First-principles data

* Al5As3Sb2 (space group R3m), keeping the Ga5As3Sb2 lattice: DFT-LDA calculated band gap 0.58 eV
* Bi2LaO4Br (space group P4/mmm), -1.6% uniaxial strain parallel to [100]: vdW-DF3-opt1 calculated smallest direct gap 1.583 eV
* WTaNbMo3 (space group Cmm2): hybrid DFT (HSE06) energy of formation -0.08 eV/atom
* CaSrI4 (space group P2/m), +2% equibiaxial strain in (100), other strain components zero: HSE06+D3 mean distance to the nearest neighbour 3.198 Å, shortest distance from I to its first shell of neighbours 3.172 Å, longest distance from I to its first shell of neighbours 3.307 Å
* In4PdNi (space group P4/mmm): DFT-LDA density of states within about 0.2 eV of the Fermi level 0.433 states/eV per atom
* Sn5Si7 (space group Cm), under 1.5 GPa pressure: DFT (PBEsol) lowest optical phonon at the zone centre (negative if imaginary) -30.01 cm⁻¹
* PbSr3S4 (space group P4/mmm): SevenNet-0 (machine-learned potential) (remark: without LO-TO splitting) top optical phonon 230 cm-1
* Al2Ag2SSe3 (space group C2): hybrid DFT (HSE06) calculated smallest direct gap 2.513 eV
* Pd2Fe4Nb5Ti (space group I4/mmm): MS2 (remark: doubtful: it includes the strain energy of another functional's geometry) energy of mixing from Ti3Fe2Pd and Nb3Fe2Pd in the P4/mmm structure -24.35 meV/atom
* In3GaP4 (space group Pmn2_1): HSE03 calculated band gap 1.49 eV; vs experiment: In0.75Ga0.25P (P63mc): band gap = 1.6 eV (nanostructure, 10 K, photoluminescence assigned to band-to-band emission)
* CuAuRb2S2 (space group C2/m): DFT (r2SCAN) (remark: without LO-TO splitting) top optical phonon 396 cm-1
* HgPb2SeTe2 (space group Imm2): DFT-LDA volume 28.6 Å³/atom
* ZnNiLa2 (space group Amm2), under 4.5 GPa pressure: DFT (r2SCAN) density of states within about 0.2 eV of the Fermi level 0.948 states/eV per atom, mean Fermi velocity 2.629 10⁵ m/s
* RuRhGaGe (space group F-43m): OFR2 energy of formation -0.39 eV/atom
* BiAlSe (space group P2_1/m), +1.2% uniaxial strain parallel to [010]: r2SCAN+D3(BJ) longest distance from Se to its first shell of neighbours 2.490 Å, mean transverse strain -0.374 %
* Al3Zr2Ge (space group Pmm2): DFT (r2SCAN) density of states within about 0.2 eV of the Fermi level 0.418 states/eV per atom
* Pt4Nb3Ta (space group Fmm2): DFT (PBEsol) volume 15.9 Å³/atom
* LuLa3O6 (space group P3m1), +2.4% uniaxial strain parallel to [0001]: hybrid DFT (HSE06) calculated smallest direct gap 5.492 eV
* Al3GaBAs5 (space group R3m), -0.75% equibiaxial strain in (0001): DFT (PBEsol) volume 20.8 Å³/atom
* Mn2Fr2BrCl5 (space group Amm2): r2SCAN+rVV10 (remark: not the ground state) calculated band gap 2.30 eV
* MgNi2Al (space group P4/mmm), +1.5% uniaxial strain along [110]: AM05 (remark: without LO-TO splitting) top optical phonon 332 cm-1
* super-Cmcm InSb: WC density of states within about 0.4 eV of the Fermi level 0.380 states/eV per atom
* CoAsO4 (space group C2/m), +2.4% equibiaxial strain in (100), other strain components zero: r2SCAN+D3(BJ) (remark: without LO-TO splitting) top optical phonon 653 cm-1
* Cd2SnCs2Te4 (space group C2/m): hybrid DFT (HSE06) calculated band gap 1.48 eV